DFT results

Within DFT (PBE), SiGe [Imm2] is found to have a calculated Eg (direct) of 0.466 eV. Within DFT (PBE), WS2 [P21/c] (remark: doubtful: it includes the strain energy of another functional's geometry) is found to have a relative energy vs. the P42/mnm polymorph of -106.0 meV per atom. Within DFT (r2SCAN), a two-dimensional crystal of Sc2Se2Te is found to have a CBM depth below vacuum of 4.6 eV. SrHgPBr [Pmm2] was studied in revPBE+D3(BJ), where its V/N equals 28 Å^3/atom. PtZnGe2 [P-3m1] was studied in PET-OMAD-S (machine-learned potential), where its c44 equals 19.21 GPa, its Poisson's ratio from the Hill-averaged bulk and shear moduli equals 0.428, its longitudinal wave speed cL in a polycrystal equals 3.279 km/s, its transverse sound velocity vt of the polycrystalline aggregate equals 1.162 km/s and its θD^el equals 151.0 K. Within MACE-MPA-0 (machine-learned potential), Mo3FeN4 [P2/m] (-1.5% uniaxial strain parallel to [010]) is found to have a strain-induced change in total energy of 3.151 meV per atom and a uniaxial normal stress (compression negative) of -7.209 GPa. Within DFT (PBEsol), rocksalt SnP [Fm-3m] (under uniaxial strain of +4.5% in the [001] direction, other dimensions fixed) is found to have an average distance from each atom to its closest neighbor of 2.757 angstrom, a shortest P–neighbor distance in the first coordination shell of 2.757 angstrom and a longest P bond length in the first coordination shell of 2.881 angstrom. Sr2TiSnO6 [P4/mmm] was studied in DFT (PBEsol), where its mass density equals 5.766 g/cm³, its average distance from each atom to its closest neighbor equals 2.121 angstrom, its a-axis length equals 3.986 angstrom, its lattice parameter c equals 7.936 angstrom and its mean distance d_avg of the 6 nearest atoms from the Ti site equals 1.966 angstrom. When Pt3Sn (Pm-3m) is measured, the volume is 16.00 Å³/atom (diffraction). L12 Pt3Sn [Pm-3m] was studied in DFT (PBEsol), where its V/N equals 16 Å^3/atom. SrIn2Ag [P4/mmm] was studied in PET-OMat-S (machine-learned potential) (remark: without LO-TO splitting), where its ω_max(Γ) equals 126 1/cm. In the lab, Fe (Im-3m) shows a volume of 11.84 Å³/atom (diffraction). hcp Fe [P63/mmc] was studied in r²SCAN+rVV10, where its V/N equals 10 Å^3/atom. Within DFT (PBEsol), Pb3Cd2Se5 [C2/m] (-1% biaxial strain in the (001) plane) is found to have a V/N of 26 Å^3/atom. When ZrO2 (phase not stated) is measured, the band gap is 5.7 eV (approximate). anatase-type ZrO2 [I41/amd] was studied in GW (G0W0@PBE), where its calculated energy gap equals 5.6 eV. Within MACE-MPA-0 (machine-learned potential), Ga2AlN3 [I-4m2] is found to have an enthalpy of formation of -0.8 eV/atom. Within DFT (PBEsol), Si2GeO6 [C222] (+2% biaxial strain in the (100) plane, other dimensions held) is found to have a calculated Eg (direct) of 4.350 eV. CaCd2S3 [Cmmm] was studied in PBE+D3, where its enthalpy of formation equals -0.9 eV/atom. wurtzite MgTe (P = 3 GPa) was studied in DFT (PBE), where its volume change equals -7.284 %. In experiments on unstrained InP (F-43m), the band gap is 1.3 eV (300 K). InP (biaxially strained by +2.4% in the (110) plane, cell otherwise fixed) was studied in hybrid DFT (HSE06), where its calculated Eg (direct) equals 0.697 eV. In experiments on unstrained YAlO3 (Pnma), the density is 5.37 g/cm³ (298 K, Ce-activated). YAlO3 [R32] ((0001) plane strained biaxially by -2%) was studied in DFT (r2SCAN), where its a-axis length equals 5.241 angstrom, its lattice parameter c equals 14.05 angstrom, its mass density equals 4.886 g/cm³, its average distance from each atom to its closest neighbor equals 1.990 angstrom, its shortest Y–neighbor distance in the first coordination shell equals 2.121 angstrom and its longest Y bond length in the first coordination shell equals 2.370 angstrom. HfWTi2O8 [Pm] (-4.5% uniaxial strain parallel to [100]) was studied in DFT (r2SCAN), where its a-axis length equals 4.509 angstrom, its cell parameter along the b axis equals 3.035 angstrom, its lattice parameter c equals 9.691 angstrom, its mass density equals 7.337 g/cm³, its average distance from each atom to its closest neighbor equals 1.964 angstrom and its shortest W–neighbor distance in the first coordination shell equals 1.886 angstrom. Within DFT (PBE), Ga3InN4 [Cm] is found to have a V/N of 13 Å^3/atom. WTi3Si4 [Pmm2] was studied in DFT (r2SCAN) (remark: doubtful: the average over energy may be far from the value at the Fermi level itself, and can even change the other way), where its average DOS within approximately ±0.2 eV of the Fermi level equals 0.443 states/eV per atom. Within DFT (PBE), rutile TiO2 [P42/mnm] ((001) plane strained biaxially by -0.75%) is found to have a strain-induced change in total energy of 1.260 meV per atom and an average in-plane stress (tensile positive) of -2.580 GPa. Within DFT (PBEsol), FeNiB2 [Pmc21] (-0.8% uniaxial strain parallel to [010]) is found to have a strain-induced change in total energy of 0.623 meV per atom and a uniaxial normal stress (compression negative) of -3.235 GPa.